According to MACE-MPA-0 (machine-learned potential), NbO8Ti2Y in I-4, tetragonal (remark: without LO-TO splitting) has a highest optical phonon frequency at Γ of 737 cm-1. At the r²SCAN level, ordered Mg0.25Zn0.75O in Cm, monoclinic shows a directional harmonic mean hole mass ⟨1/m_h*⟩⁻¹ of 0.810 m_e. At the LDA level, ordered Hg0.5Zn0.5S in P3m1, trigonal ((0001)-plane biaxial strain: -0.8%) (remark: doubtful: the gap is so narrow that the bands may be crossed or inverted) shows a computed smallest valence-to-conduction band gap at the same k-point of 0.105 eV. According to HSE06, GeMg2O6Sn in Cc, monoclinic ((100)-plane biaxial strain: +1%) has a computed smallest valence-to-conduction band gap at the same k-point of 3.972 eV. According to SevenNet-l3i5 (machine-learned potential), Cu2NiPdSn4 in P-3m1, trigonal has a Hill shear modulus of 15.55 GPa, an E_VRH of 43.97 GPa, a single-crystal elastic constant C11 of 99.54 GPa, a single-crystal elastic constant C12 of 91.02 GPa, a single-crystal elastic constant C13 of 64.45 GPa and a single-crystal elastic constant C33 of 125.0 GPa. According to rigid-ion Morse (force field), ordered Sn0.5Si0.5O2 in F-43m, cubic (remark: without LO-TO splitting) has a highest optical phonon frequency at Γ of 1030 cm-1. According to PBE, palladium silicide in P6_3/mmc, hexagonal (under 3 GPa pressure) has an atomic volume of 14.2 Å³ per atom. Experiment gives Pd2Si (P-62m) at ambient pressure a volume of 13.94 Å³/atom (diffraction). According to PBE, CoAl in P-6m2 has a lowest ω_opt(Γ) (< 0 if imaginary) of 227.1 cm-1.